Calculations on layered hexagonal aluminum nitride with PBE yield a calculated lowest direct bandgap of 3.301 eV. Experiment gives AlN (F-43m) a smallest direct gap of 5.93 eV (film, spectroscopic ellipsometry).
Calculations on LuFe2Al10 (Cmcm) with PBE yield an E_f of -0.34 eV per atom.
Calculations on a 2D sheet of Bi5SbS9 (biaxially strained in plane by +3%) with HSE03 yield an EA of 5.54 eV.
Calculations on a sheet of As4S3Se3 (+1% biaxial strain in its plane) with PBE+D4 yield a calculated bandgap energy of 0.83 eV.
With r2SCAN+rVV10, we obtain for HfSeTe (P3m1) a calculated bandgap energy of 0.00 eV.
With HSE06@PBE, we obtain for InGa2AlP4 (Pm) (+2% uniaxial strain along [001]) a calculated bandgap energy of 1.89 eV.
Calculations on ordered Zr0.5Hf0.5N (P4/mmm) with r2SCAN yield a θD from the mean sound velocity of 574.1 K.
Calculations on SrZn2N2 (P2/m) (-0.8% [100] uniaxial strain) with r2SCAN yield an electronic DOS in a window of about ±0.2 eV centered on the Fermi energy of 0.171 states/eV per atom, a strain energy Es of 0.327 meV atom⁻¹ and an applied uniaxial stress (σ > 0 for tension) of -0.795 GPa.
Calculations on InAl2As3 (P3m1) with B3PW91 yield a calculated bandgap energy of 2.02 eV.
With PBE, we obtain for Ba2TiNbO6 (P4/mmm) (-2% equibiaxial strain in (001)) (remark: doubtful) a shortest bond length from Nb to its first coordination sphere of 1.997 angstrom and a maximum distance from Nb to its first-shell neighbors of 2.060 angstrom.
With SCAN, we obtain for AgAu2Sn (F-43m) (on the lattice of AgPd2Sn) an electronic DOS in a window of about ±0.2 eV centered on the Fermi energy of 0.213 states/eV per atom and a mean Fermi speed of 11.51 10⁵ m/s.
With PW91, we obtain for ZrTi3NbN5 (I4mm) an electronic DOS in a window of about ±0.2 eV centered on the Fermi energy of 0.407 states/eV per atom.
With PBEsol, we obtain for a 2D sheet of tin(II) sulfide a VBM depth below vacuum of 4.45 eV.
Calculations on Fe2PtPd (Cmmm) with PBEsol yield an average volume per atom of 13.3 Å³/atom.
Calculations on a 2D sheet of In3GaSe3S (biaxially strained in plane by -1.5%) with PBE yield a mh* (harmonic average over directions) of 0.298 mₑ.
With PBE+D3(BJ), we obtain for α-magnesium dichloride (+3% equibiaxial strain in (0001)) a lattice parameter a of 3.725 angstrom, a c lattice constant of 17.22 angstrom, a volumetric mass density of 2.291 g/cm³, an average distance from each atom to its closest neighbor of 2.531 angstrom, a shortest bond length from Cl to its first coordination sphere of 2.531 angstrom and a maximum distance from Cl to its first-shell neighbors of 2.531 angstrom. When unstrained MgCl2 (R-3m) is measured, a = 3.632, c = 17.795 Å. When unstrained MgCl2 (chloromagnesite, R-3m) is measured, the density is 2.333 g/cm³ (X-ray).
Calculations on Hf3GeO8 (Cmmm) with PET-OMat-S (machine-learned potential) yield an average volume per atom of 10.6 Å³/atom.
Calculations on CuZn5O6 (P3m1) with PBE yield an average volume per atom of 12.3 Å³/atom.
With mBJ, we obtain for Li2ZrWO6 (R3) (remark: doubtful) an electron effective mass of 1.56 mₑ.
Calculations on RuIr (P4/mmm) with revPBE yield a softest optical mode frequency at q = 0 (negative if unstable) of 148.0 1/cm.
Calculations on Hf2Nb2CN3 (Pm) (-0.75% equibiaxial strain in (001)) with PET-OMat-S (machine-learned potential) yield an average volume per atom of 11.5 Å³/atom.
With LDA, we obtain for SbB2P3 (Cmcm) an average volume per atom of 18.5 Å³/atom.
Calculations on Co4GeSi3 (R3) (-2% uniaxial strain along [1-100]) with GFN1-xTB (tight binding) yield a strain energy Es of 2.941 meV atom⁻¹ and an applied uniaxial stress (σ > 0 for tension) of -4.091 GPa.
Calculations on simple cubic antimony (under 1 GPa pressure) with r2SCAN+rVV10 yield an average volume per atom of 28.6 Å³/atom. When Sb (Pm-3m) at ambient pressure is measured, the volume is 31.55 Å³/atom (diffraction).
With MACE-MPA-0 (machine-learned potential), we obtain for NiCo2Ge2 (P3m1) an average volume per atom of 13.0 Å³/atom.
With r2SCAN, we obtain for Ga4As3Bi (Pmm2) an average volume per atom of 24.8 Å³/atom.
With PBE+D3(BJ), we obtain for TiSn2S6 (P-3m1) (-1.6% equibiaxial strain in (0001)) a lattice parameter a of 3.521 angstrom, a c lattice constant of 17.35 angstrom, a volumetric mass density of 4.258 g/cm³, an average distance from each atom to its closest neighbor of 2.511 angstrom, a shortest bond length from Sn to its first coordination sphere of 2.543 angstrom and a maximum distance from Sn to its first-shell neighbors of 2.544 angstrom.
Calculations on Li2TaNbO6 (R-3) with PBEsol yield a mh* (harmonic average over directions) of 1.800 mₑ.
Calculations on Mo8N5 (Cmmm) with r2SCAN (remark: doubtful: it includes the strain energy of another functional's geometry) yield an E_f of -0.37 eV per atom.
With PBE, we obtain for ordered Cd1.5Mg1.5P2 (P-42m) (remark: doubtful) a mh* (harmonic average over directions) of 0.147 mₑ.
Calculations on stannic oxide (P42/nmc) with GW (G0W0@LDA) yield a calculated bandgap energy of 2.46 eV. When SnO2 (P42/mnm) is measured, the band gap is 3.6 eV (n-type).
With PBEsol, we obtain for CdMg2ZnO4 (Pm) a lattice parameter a of 5.320 angstrom, a cell length b of 3.329 angstrom, a c lattice constant of 5.816 angstrom, a volumetric mass density of 4.682 g/cm³, an average distance from each atom to its closest neighbor of 1.990 angstrom and an angle β between the conventional lattice vectors a and c of 90.42 deg.